Computed values

Measurements on BaIn2O4 (P21/c) find a volume of 14.68 Å³/atom (diffraction). r2SCANh gives BaIn2O4 (P63) a cell volume per atom of 18.4 Å3/atom. G0W0 from r2SCAN gives Na2GeO3 (P212121, #19) an electron complexity factor (G0W0) of 1, a G₀W₀ conduction-band effective mass in the light-mass direction of 0.39 mₑ, a maximum eigenvalue of the G0W0 electron effective mass tensor of 0.41 mₑ, an assured G₀W₀ conduction-band complexity factor of 1 and an assured electron density-of-states effective mass (G0W0) of 0.39 mₑ. Experimentally, MgS (Fm-3m) has a volume of 17.61 Å³/atom (diffraction). DFT-r2SCAN predicts that B4 MgS has a cell volume per atom of 22.7 Å3/atom. DFT-r2SCAN predicts that Fe2CoAl (Immm, #71) has a total magnetic moment per atom of 1.61 μB per atom. DFT-HSE06 gives 3R-CuAlO2 a HSE06 BTE lattice thermal conductivity κL in the best-conducting direction at 300 K of 77.10 W m-1 K-1. In experiments on NiFe2O4 (trevorite, Fd-3m), the refractive index is 2.3 (at 589 nm). an independent-particle absorption spectrum (r2SCAN+U, shifted to HSE06's gap) gives inverse spinel NiFe2O4 (Imma, #74) (gap: HSE06, wavelength: 589, thickness: 50) a computed optical absorption edge minus bandgap of 0.56 eV, a real part of the complex refractive index at 589 nm of 2.39 and a Δn(589 nm) of 0.095. r2SCAN+rVV10 gives Ru5Ir (P-62m, #189) a hyperbolic window width ΔE of 0.00 eV, a metric chroma (C*) of 3, a L* colour parameter of 87, an a* (redness/greenness) of -2, a color coordinate b* of -2 and a lowest principal plasma energy of 7.39 eV. DFT-r2SCAN predicts that the (211) surface of Nd2Co2In (P4/mbm) has a surface energy γ of 1.11 J m⁻². an optimally tuned hybrid (PBE-based) gives Tl2Te3 (C2/c, #15) a SR exact-exchange weight from optimal tuning of 19.1 % and a Wannier spread Ω of the orbital used for tuning of 6.26 Å². r2SCAN, harmonic gives Tm2TeO6 (P42/mnm, #136) a r2SCAN-calculated lowest optical vibrational frequency at Γ (minus sign for imaginary modes) of 63 cm-1, a r2SCAN frequency of the highest-lying Γ phonon before the LO-TO correction of 769 cm-1, a minimum r2SCAN phonon frequency at cell-doubling zone-boundary points (negative if imaginary) of 19 cm-1, a most negative vibrational frequency with the r2SCAN meta-GGA (0 if all frequencies are real) of 0 cm-1, a maximum phonon frequency (r2SCAN) of 769 cm-1 and a r²SCAN mean phonon frequency of 360 cm-1. r2SCAN+rVV10 predicts that ScTe5 (P-1, #2) (temperature: 300) has a lattice thermal conductivity along the most conductive direction at 300 K (BTE, r2SCAN) of 1.06 W m-1 K-1, an average lattice thermal conductivity κL at 300 K without isotope scattering (Boltzmann transport equation, r2SCAN) of 0.75 W m-1 K-1, a four-phonon contribution to the total scattering rate of heat-carrying phonons at 300 K (BTE, r2SCAN) of 10.1 %, a thermal-conductivity-weighted median phonon mean free path at 300 K from r2SCAN BTE calculations of 20.0 nm, a κL along a at 300 K (BTE, r2SCAN) of 0.66 W m-1 K-1 and a r2SCAN lattice thermal conductivity κL in the b direction at 300 K from the phonon Boltzmann equation of 0.90 W m-1 K-1. DFT-r2SCAN gives Sc3PdGa3 (C2/m, #12) a crystallographic density Dx of 5.63 g/cc, an energy above the convex hull of competing phases of 15 meV per atom, an E_coh per atom of 4.29 eV/atom and a density of states at the Fermi energy of 0.49 per eV per atom. DFT-r2SCAN gives Ir2Ag (P-3m1, #164) a computed electronic band gap of 0.00 eV. derived from AMSET without the carriers' screening of phonons (r2SCAN's bands fitted to HSE06's, with spin-orbit coupling), and from the phonons' Boltzmann equation (r2SCAN+rVV10) predicts that Mg3ZnO4 (Pm-3m, #221) has a peak n-type ZT at 900 K with the lattice thermal conductivity scaled from 300 K of 0.0253. DFT-r2SCAN gives HfZr2N4 (Cmcm, #63) a cell volume per atom of 12.2 Å3/atom. DFT-r2SCAN gives the Ba3Nb2S7(110) surface (I4/mmm, #139) a WF of 4.42 eV. r2SCAN+rVV10 predicts that the BiInS2(0001) surface (R-3m, #166) has an ionisation energy of 4.63 eV. r2SCAN+U gives Tl2Ni3F8 (C2/m, #12) a crystallographic density Dx of 5.89 g/cc and an energy above the convex hull of competing phases of 33 meV per atom. vdW-DF3-opt2 predicts that Sc5SbTe4 (I4/m, #87) has a formation enthalpy of -1.14 eV/atom. DFT-HSE06 predicts that Ca3GaN3 (P63/m, #176) has a computed minimum direct energy gap of 2.13 eV, a crystallographic density Dx of 3.43 g/cc and an energy above the convex hull of competing phases of -1 meV per atom. DFT-r2SCAN gives Cu3TaTe2Se2 (Cmm2, #35) a formation enthalpy of -0.46 eV/atom. linear response in r2SCAN predicts that Ti6ON2 (P-31m, #162) has a λ of 0.43. the Boltzmann equation for a metal (on r2SCAN's electron-phonon coupling, with PBEsol's spin-orbit correction) predicts that HfWSi (Pnma, #62) has a conduction-electron mean free path at 300 K calculated with r2SCAN plus any correction for spin-orbit interaction of 6.8 nm, a ρph(300 K) of 42.44 μΩ·cm, a r2SCAN square-wire resistivity ρ (w = 8 nm, T = 300 K, any SOC correction included) of 59.5 μΩ·cm, an electron Drude lifetime τD at T = 300 K from r2SCAN, with spin–orbit correction if any of 15.4 fs, a resistivity anisotropy ρ_max/ρ_min (r2SCAN, with any spin-orbit correction) of 1.66 and a r2SCAN electron-phonon resistivity at 300 K in the lowest-resistivity direction, including any SOC correction of 34.62 μΩ·cm. DFT-r2SCAN predicts that Y2Ge2O7 (P21/m, #11) has a κL along a at 300 K (BTE, r2SCAN) of 7.27 W m-1 K-1, a r2SCAN lattice thermal conductivity κL in the b direction at 300 K from the phonon Boltzmann equation of 6.38 W m-1 K-1, a r2SCAN BTE lattice thermal conductivity along c at 300 K of 7.16 W m-1 K-1, a thermal-conductivity-weighted median phonon mean free path at 300 K from r2SCAN BTE calculations of 60.8 nm, an average lattice thermal conductivity κL at 300 K without isotope scattering (Boltzmann transport equation, r2SCAN) of 6.74 W m-1 K-1 and a four-phonon contribution to the total scattering rate of heat-carrying phonons at 300 K (BTE, r2SCAN) of 3.7 %. DFT-r2SCAN predicts that TiW7 (P4/mmm, #123) has a rigidity modulus of 134 GPa and a Young modulus of 347 GPa. AMSET without the carriers' screening of phonons (r2SCAN's bands fitted to HSE06's, with spin-orbit coupling) predicts that RbInTe2 (I4/mcm, #140) has a Fröhlich scattering fraction for holes in the impurity-free crystal at 600 K of 97 %, a p-type power factor anisotropy at 600 K (AMSET, best-axis peak over worst-axis value at the same doping) of 1.5, a p-type PF_max (AMSET, best axis, 600 K) of 9.9 μW/(cm K²), an electrical conductivity σ computed with AMSET for 10¹⁹ cm⁻³ hole doping at 600 K of 8 S/cm and a μh (p = 10¹⁹ cm⁻³, 600 K, AMSET) of 5 cm²/(V s). DFT-r2SCAN predicts that the CaBi2Te4(0001) surface (R-3m, #166) has a surface energy γ of 0.04 J m⁻². HSE06 with spin-orbit coupling gives RbSc3Te4 (P63/mmc) a reciprocal-space spacing of the Weyl points (WPs) closest to the Fermi level with the HSE06 hybrid functional of 0.00 Å⁻¹ and a base-10 logarithm of the electron carrier concentration per cubic centimeter at 300 K, calculated with the HSE06 hybrid functional of 20.94. strained cells' stresses (r2SCAN) gives Ag2PdO2 (Immm, #71) a longitudinal elastic modulus (AMSET input) of 133 GPa. the Boltzmann equation for a metal (on r2SCAN's electron-phonon coupling, with PBEsol's spin-orbit correction) predicts that Hf3AlN (Cmcm) has a conduction-electron mean free path at 300 K calculated with r2SCAN plus any correction for spin-orbit interaction of 5.1 nm, a ρph(300 K) of 31.60 μΩ·cm, a r2SCAN square-wire resistivity ρ (w = 8 nm, T = 300 K, any SOC correction included) of 20.0 μΩ·cm, an electron Drude lifetime τD at T = 300 K from r2SCAN, with spin–orbit correction if any of 10.6 fs, a resistivity anisotropy ρ_max/ρ_min (r2SCAN, with any spin-orbit correction) of 8.94 and a r2SCAN electron-phonon resistivity at 300 K in the lowest-resistivity direction, including any SOC correction of 15.20 μΩ·cm. r2SCAN+rVV10 gives the CaLa2Sb2(110) surface (I4/mmm, #139) a surface energy γ of 0.73 J m⁻². DFT-HSE06 gives KNdW2O8 (C2/m, #12) (remark: 4f moments left out) a total magnetic moment per atom of 0.00 μB per atom.